Computed values

CoPt3 (P4/nmm) by PBEsol+DMFT => calculated bandgap 0.00 eV
KYbBr3 (Pm-3m), -0.75% biaxial strain in the (111) plane by GAM => volume per atom 37.1 Å³/atom
C26H18N4Ni (Cmc2_1) by r2SCAN+rVV10 (remark: doubtful) => directional harmonic mean hole mass ⟨1/mh*⟩⁻¹ 4.143 m₀
SbNS2Cl6 (Immm), P = 4 GPa by PET-OMat-S+D3(BJ) (machine-learned potential) => volume per atom 21.6 Å³/atom [experiment: SbNS2Cl6 (Immm) at ambient pressure: volume = 26.22 Å³/atom (diffraction)]